Computed values

At the optB88-vdW level, GeScInSe₄ (space group No. 119) (uniaxial strain ε = -2% along [001]) shows a density of states N(E) averaged over approximately E$_{F}$ ± 0.2 eV of 0.204 states/eV per atom. At the LAK level, Ni$_{3}$Au$_{3}$Sn$_{2}$ (space group Pm) (keeping the Ni$_{3}$Cu$_{3}$Sn$_{2}$ lattice) shows a density of states N(E) averaged over approximately E$_{F}$ ± 0.2 eV of 0.447 states/eV per atom. According to DFT (PBEsol), NbWV$_{2}$Si$_{4}$ (space group Pmm2) (keeping the NbZrV$_{2}$Si$_{4}$ lattice) has a density of states N(E) averaged over approximately E$_{F}$ ± 0.2 eV of 0.727 states/eV per atom. At the DFT (PBEsol) level, Ga$_{4}$N$_{2}$PAs (space group Pm) ((010)-plane biaxial strain: +2.4%) shows a density of states N(E) averaged over approximately E$_{F}$ ± 0.2 eV of 0.117 states/eV per atom, an E$_{strained}$ − E$_{unstrained}$ of 11.04 meV per atom and an average in-plane normal stress (+ tensile, − compressive) of 4.343 GPa. At the vdW-DF-cx level, HgSnSeTe (space group P4/mmm) shows a density of states N(E) averaged over approximately E$_{F}$ ± 0.2 eV of 0.320 states/eV per atom and a ⟨v$_{F}$⟩ of 6.684 10⁵ m/s. According to r2SCAN meta-GGA, Al$_{4}$AsPS$_{3}$ (space group P-6m2) has a density of states N(E) averaged over approximately E$_{F}$ ± 0.2 eV of 0.107 states/eV per atom. At the optB88-vdW level, Si$_{2}$CSn (space group Pmm2) (pressure: 2.5 GPa) shows a density of states N(E) averaged over approximately E$_{F}$ ± 0.2 eV of 0.258 states/eV per atom and a ⟨v$_{F}$⟩ of 8.203 10⁵ m/s. At the DFT (PBEsol) level, orthorhombic ruthenium diboride (uniaxial strain ∥ [100]: -1.6%) shows a density of states N(E) averaged over approximately E$_{F}$ ± 0.2 eV of 0.198 states/eV per atom, an E$_{strained}$ − E$_{unstrained}$ of 2.809 meV per atom and a uniaxial normal stress (compression negative) of -6.708 GPa. According to DFT (PBEsol), AuAg$_{3}$In$_{3}$Ga (space group Amm2) has a density of states N(E) averaged over approximately E$_{F}$ ± 0.2 eV of 0.323 states/eV per atom. At the DFT (PBE) level, rock-salt tantalum monocarbide (space group Fm-3m) shows a density of states N(E) averaged over approximately E$_{F}$ ± 0.2 eV of 0.319 states/eV per atom and a ⟨v$_{F}$⟩ of 9.526 10⁵ m/s. At the DFT (PBEsol) level, AgInSe$_{2}$ (silver indium diselenide) (space group R-3m) shows a density of states N(E) averaged over approximately E$_{F}$ ± 0.2 eV of 0.361 states/eV per atom and a ⟨v$_{F}$⟩ of 4.811 10⁵ m/s. According to DFT-LDA, ordered Hf$_{0.5}$Ti$_{0.5}$S$_{0.5}$Se$_{1.5}$ (space group P3m1) (pressure: 3 GPa) (remark: doubtful) has a density of states N(E) averaged over approximately E$_{F}$ ± 0.2 eV of 0.229 states/eV per atom. According to DFT-LDA, LiAu2 (space group P-3m1) has a density of states N(E) averaged over approximately E$_{F}$ ± 0.2 eV of 0.254 states/eV per atom and a ⟨v$_{F}$⟩ of 11.89 10⁵ m/s. According to DFT (PBEsol), TaCrAlC (space group P-3m1) (pressure: 15 GPa) has a density of states N(E) averaged over approximately E$_{F}$ ± 0.2 eV of 0.383 states/eV per atom. According to DFT (PBEsol), Li$_{4}$Rh$_{2}$HgSi (space group R3m) has a density of states N(E) averaged over approximately E$_{F}$ ± 0.2 eV of 0.383 states/eV per atom. According to DFT (PBE), FeVO$_{4}$ (iron(III) vanadate) (space group Cmmm) has a density of states N(E) averaged over approximately E$_{F}$ ± 0.2 eV of 0.640 states/eV per atom, a degree of spin polarisation around E$_{F}$ of -70.22 % and a largest on-site spin moment of 1.377 Bohr magnetons. Experiment gives FeVO4 (P-1) an ordered moment of 4.51 μB (for Fe, the largest of three sites, along the ellipse's major axis, at 2 K, by neutron diffraction).